First-principles data

hexagonal LiAlPI (No. 186) by PBE+D3 => volume 26.2 Å³/atom
rhombohedral RuCu (No. 166) by GGA-PBEsol => volume 12.6 Å³/atom
LiMoPO5 (Pnma), +1% biaxial strain in the (100) plane by SevenNet-0 (machine-learned potential) => volume 11.9 Å³/atom
antifluorite disodium oxide, -1.2% uniaxial strain along [111] by DFT-LDA => volume 13.1 Å³/atom; vs measured: unstrained Na2O (Fm-3m): volume 14.25 Å³/atom (diffraction)
rhombohedral ordered AlP<sub>0.6</sub>As<sub>0.4</sub> (No. 160), +2% uniaxial strain along [0001] by GGA-PBE => volume 22.2 Å³/atom
Pt3PdGeSi3 (Pm), at 5 GPa by GGA-PBEsol => volume 14.7 Å³/atom
tetragonal ordered In<sub>0.25</sub>Ga<sub>0.5</sub>Al<sub>0.25</sub>As (No. 115), -1.2% uniaxial strain along [100] by PW91 => volume 24.9 Å³/atom
rhombohedral lithium hexafluorophosphate (LiPF<sub>6</sub>) (No. 148), +2% biaxial strain in the (0001) plane by GGA-PBE => volume 12.2 Å³/atom
dhcp aluminum (No. 194), started as P63/mmc by r²SCAN => volume 15.9 Å³/atom; vs measured: Al (Fm-3m): volume 16.41 Å³/atom (diffraction)
cubic titanium (Ti) (No. 229) by GGA-PBEsol => volume 16.6 Å³/atom; vs measured: volume 17.68 Å³/atom (298 K, diffraction)
TaGe (F-43m) by r²SCAN => volume 24.7 Å³/atom
orthorhombic CrZrN<sub>2</sub>Cl (No. 22) by SevenNet-l3i5 (machine-learned potential) => volume 15.1 Å³/atom
rhombohedral As<sub>2</sub>Te<sub>2</sub>S (No. 160) by SevenNet-l3i5+D3(BJ) (machine-learned potential) => volume 23.6 Å³/atom
CdMnZnTe3 (Imm2) by GGA-PBEsol => volume 30.7 Å³/atom
hexagonal MgIn<sub>2</sub>TiN<sub>4</sub> (No. 187) by GGA-PBEsol => volume 13.2 Å³/atom
trigonal ordered Cd<sub>0.5</sub>Hg<sub>0.5</sub>Se (No. 156) by rev-vdW-DF2 => volume 29.7 Å³/atom
orthorhombic Re<sub>3</sub>Ga (No. 63), at 6 GPa by GGA-PBE => volume 14.8 Å³/atom
orthorhombic RhIrO<sub>4</sub> (No. 65), at 16 GPa by PET-OMAD-S (machine-learned potential) => volume 9.8 Å³/atom
MoSeTe (P-6m2) by DFT-LDA => volume 21.4 Å³/atom
monoclinic ordered Ge<sub>0.25</sub>Si<sub>0.75</sub>O<sub>2</sub> (No. 5) by GGA-PBE => volume 15.2 Å³/atom
hexagonal CaPt<sub>2</sub>Al<sub>9</sub> (No. 191), +2% biaxial strain in the (0001) plane by RPBE => volume 19.8 Å³/atom
cubic Laves phase LaIr<sub>2</sub>, +1.2% uniaxial strain along [110] by GGA-PBEsol => volume 18.7 Å³/atom; vs measured: unstrained LaIr2 (Fd-3m): volume 18.92 Å³/atom (diffraction)
t-tellurium, -0.75% uniaxial strain along [11-20] by DFT-LDA => volume 32.0 Å³/atom; vs measured: unstrained Te (P3121): volume 34.00 Å³/atom (diffraction)
tetragonal La<sub>2</sub>NiSiS<sub>6</sub> (No. 123), at 10 GPa by GGA-PBEsol => volume 17.1 Å³/atom
monoclinic CdCu<sub>3</sub>O<sub>4</sub> (No. 8) by GGA-PBEsol => volume 12.0 Å³/atom
tetragonal cupric sulfide (CuS) (No. 131) by revPBE => volume 19.1 Å³/atom; vs measured: CuS (P63/mmc): volume 16.82 Å³/atom (55 K, diffraction)
hexagonal Sm<sub>9</sub>Mo<sub>4</sub>Fe (No. 194) by GGA-PBE => volume 25.3 Å³/atom
CdSbS2Br (C2/m), +1.5% uniaxial strain along [100] by GGA-PBEsol => volume 24.0 Å³/atom; vs measured: unstrained CdSbS2Br (C2/m): volume 24.56 Å³/atom (293 K, diffraction)
CuAu-type copper indium diselenide, -2% biaxial strain in the (001) plane by GGA-PBEsol => volume 23.8 Å³/atom; vs measured: unstrained CuInSe2 (I-42d): volume 24.24 Å³/atom (diffraction)
LiNbO3-type magnesium metasilicate, -2.4% uniaxial strain along [1-100] by r²SCAN => volume 8.3 Å³/atom; vs measured: unstrained MgSiO3 (Pbca): volume 10.39 Å³/atom (diffraction)
monoclinic Ta<sub>2</sub>Ti<sub>2</sub>CN (No. 6) by GGA-PBE => volume 13.2 Å³/atom
monoclinic ordered Cu<sub>2</sub>Sn<sub>0.5</sub>Si<sub>0.5</sub>O<sub>4</sub> (No. 10), +1.5% biaxial strain in the (001) plane by GGA-PBE => volume 10.9 Å³/atom